First-principles data

[PBEsol] Cd2HgZnTe4 in Cm, +1.5% shear strain between [001] and [010] (remark: doubtful: the gap is so narrow that the bands may be inverted): average electron effective mass = 0.03 mₑ
[r2SCAN] CoNi6Ga intermetallic in P4/mmm, no. 123: magnetic moment per atom = 0.68 μ_B/atom
[HSE06] platinum arsenide PtAs in P63/mmc, no. 194 (remark: without LO-TO splitting): top zone-centre optical mode = 183 cm^-1
[TASK] CO2 in P42/mnm: calculated E_g = 9.39 eV
[r²SCAN+D3(BJ)] palladium sulfide Pd3S in Cmcm, no. 63: calculated E_g = 0.00 eV
[r2SCAN] V2LiNaSe3S in C2/m, no. 12: calculated min. direct gap = 0.628 eV
[G0W0+BSE] rhombohedral LaOF in R-3m (remark: doubtful): binding energy E_b of the lowest-energy direct exciton = 1.021 eV, refractive index at 589 nm including excitonic effects = 1.837
[HSE06] ilmenite LN: calculated min. direct gap = 5.619 eV; vs lab value: LiNbO3 (R3c): smallest direct gap 4.12 eV (optical absorption)